DFT results

WC-type chromium monocarbide, (11-20) facet, d_slab = 6.7 Å | MACE-MPA-0 (machine-learned potential) | surface energy γ 2.9 J/m^2
vacancy-ordered double perovskite cesium tin(IV) chloride, (111) facet, d_slab = 11.9 Å | PET-OMat-S (machine-learned potential) | surface energy γ 0.0 J/m^2
GeSSe, two-dimensional structure | PBE (remark: doubtful: the result may have an error that comes from the set-up or the analysis) | computed widest band gap in the vicinity of the Fermi level 0.515 eV
Zn2PBr (space group R3m, No. 160), two-dimensional structure, 1 monolayer | PBE+D3(BJ) | energy of cleavage 0.3 J/m^2
Mg2Zn (space group P-62m, No. 189), (10-10) facet, d_slab = 13.9 Å | WC (remark: doubtful: it includes the strain energy of another functional's geometry) | surface energy γ 0.9 J/m^2
Ga2AlPAs2 (space group P3m1, No. 156), neutral Ga-on-As antisite defect (next to 3 Al and 1 Ga), 24 atoms/cell | vdW-DF2 | computed energy gap between occupied and unoccupied states 0.000 eV
Hf2ZrCN2 (space group P3m1, No. 156), neutral Hf-on-Zr antisite defect, 24-atom simulation cell, with respect to the elemental phases | PET-OMat-S (machine-learned potential) | defect formation enthalpy ΔH_f 0.0 eV
Al4In2PAs5 (space group Pm, No. 6) | PET-MAD-S 1.6 (machine-learned potential) | VRH shear modulus G 34.82 GPa | isotropic Young's modulus in the Voigt–Reuss–Hill (VRH) scheme 88.66 GPa | highest phonon frequency at q = 0 for the cell used in the calculation 403.0 cm⁻¹ | alloy formation enthalpy from the Pm parent compounds In6PAs5 and Al6PAs5 14.24 meV atom⁻¹ | Poisson's ratio (Hill) 0.273 | Vickers hardness (empirical model) 5.258 GPa
α-SnS (space group Pnma) | rev-vdW-DF2 | cell parameter a 11.31 Å | b-axis lattice constant 4.024 Å | lattice parameter c 4.317 Å | volumetric mass density 5.096 g/cm^3 | average distance from each atom to its closest neighbor 2.651 Å | average layer spacing d_avg 5.657 Å [measured: a = 11.19, b = 3.98, c = 4.33 Å (295 K, synchrotron powder XRD, on the paper's own axes), density 5.08 g/cm³ (288 to 298 K)]
β-zinc pyrophosphate (space group C2/m, No. 12) | PBE | E_f -2.0 eV/atom [measured: Zn2P2O7 (C2/c): formation enthalpy -600 kcal/mol (single crystal, 298.15 K)]
Ta2CuAl (space group Pmmm) | PBEsol | cell parameter a 2.810 Å | b-axis lattice constant 3.968 Å | lattice parameter c 5.525 Å | volumetric mass density 12.20 g/cm^3 | average distance from each atom to its closest neighbor 2.745 Å | smallest interatomic separation 2.728 Å
2H-niobium disulfide (space group P6_3/mmc, No. 194) | rev-vdW-DF2 | cell parameter a 3.325 Å | lattice parameter c 11.81 Å [measured: a = 3.33, c = 11.95 Å (X-ray diffraction)]
TaWMo (space group Fmm2, No. 42) | LDA | electronic DOS in a window of about ±0.2 eV centered on the Fermi energy 0.471 states/eV per atom | average Fermi velocity 7.946 10⁵ m/s
silica (space group Cc, No. 9), (010) facet, d_slab = 4.4 Å | HSE06@PBE | ionization energy 9.7 eV [measured: SiO2 (amorphous): ionisation energy 9.4 eV]
MoAlB MAB phase (space group Cmcm, No. 63), (001) facet, d_slab = 6.2 Å | r²SCAN | work function Φ 4.4 eV
B2 YIn (space group Pm-3m) | SevenNet-l3i5 (machine-learned potential) | VRH shear modulus G 8.27 GPa | isotropic Young's modulus in the Voigt–Reuss–Hill (VRH) scheme 23.68 GPa | elastic modulus C11 59.20 GPa | elastic modulus C12 56.65 GPa | elastic modulus C44 21.86 GPa | Poisson's ratio (Hill) 0.431